{"formula": "ordered In0.6Ga0.4As", "sg": "No. 8", "case": "In_As× (site 5 of 5), 30-atom cell, chemical potentials of the pure elements", "xc": "SevenNet-0 (machine-learned potential)", "defect formation energy [eV]": 1.16}
{"formula": "Rb2GeSe3", "sg": "No. 12", "case": "I_Se (site 1 of 3), doped with 16.7% iodine", "xc": "DFT (PBEsol)", "remark": "doubtful", "total magnetic moment per cell [μ_B]": 0.500, "max. atomic spin moment ms [μ_B]": 0.068}
{"formula": "Co2Ta", "sg": "No. 227", "case": "Au_Co, 1-in-16 replacement", "xc": "DFT (PBE)", "remark": "doubtful", "total magnetic moment per cell [μ_B]": 3.72}
{"formula": "C49 HfSi2 (001)", "case": "3.6 Å thick layer", "xc": "DFT (PBEsol)", "mean distance to the closest neighbouring atom [Å]": 2.492, "film thickness (nucleus to nucleus) [Å]": 2.121, "minimum atomic pair distance r_min [Å]": 2.371}
{"formula": "ordered LiTa0.5Nb0.5O3", "sg": "No. 146", "case": "Nb_Ta×, 40-atom host supercell", "xc": "HSE06@PBE", "calculated widest gap in the density of states around EF [eV]": 5.506, "calculated energy of the lowest unoccupied state relative to the highest occupied state [eV]": 5.506}
{"formula": "Al3Ru2 (001)", "sg": "No. 139", "case": "7.1 Å thick layer", "xc": "DFT (PBEsol)", "mean distance to the closest neighbouring atom [Å]": 2.510, "film thickness (nucleus to nucleus) [Å]": 5.426, "minimum atomic pair distance r_min [Å]": 2.473}
{"formula": "CuZrSi2", "sg": "No. 129", "xc": "DFT (PBEsol)", "a-axis lattice constant [Å]": 3.677, "lattice parameter c [Å]": 8.953}
{"formula": "PbGe3", "sg": "Cmcm", "xc": "DFT (r2SCAN)", "volume [Å³/atom]": 27.2}
{"formula": "Ta2MgO6 (001)", "sg": "No. 136", "case": "13.8 Å thick layer", "xc": "PBE0@PBE", "E_vac − E_CBM [eV]": 3.71}
{"formula": "orthorhombic GeSe", "case": "2D slab, 2-layer", "xc": "HSE06@PBE", "E_vac − E_CBM [eV]": 3.35, "measured": "GeSe (Pnma): electron affinity 4.27 eV (ionisation energy less the band gap)"}
{"formula": "VNbTaN3", "sg": "No. 156", "xc": "DFT (r2SCAN)", "a-axis lattice constant [Å]": 2.891, "lattice parameter c [Å]": 8.406}
{"formula": "SnSi2Ge3 (11-20)", "sg": "No. 156", "case": "film thickness: 4.1 Å, termination: H", "xc": "DFT (PBEsol)", "surface energy referenced to the bulk and molecular H2 [J/m²]": 0.269}
{"formula": "ferroelectric NaNO2", "xc": "DFT-LDA", "calculated Eg [eV]": 2.28, "measured": "optical gap 3.14 eV (293 K)"}
{"formula": "ordered W0.5Mo0.5N", "sg": "No. 64", "case": "V_Mo×, 32-atom cell, chemical potentials of the pure elements", "xc": "DFT (PBE)", "defect formation energy [eV]": 0.45}
{"formula": "Al4ZnPt", "case": "(100) surface slab, approx. thickness 9 Å, In instead of the outermost Al", "xc": "DFT-LDA", "mean distance to the closest neighbouring atom [Å]": 2.555, "distance between the outermost atomic planes [Å]": 8.569, "first-neighbor distance from a substitutional site to the film's host atoms [Å]": 2.724}
{"formula": "WSBr", "sg": "F-43m", "case": "(001) surface, 15.1 Å film", "xc": "HSE06@PBE", "valence band maximum below the vacuum level [eV]": 4.87}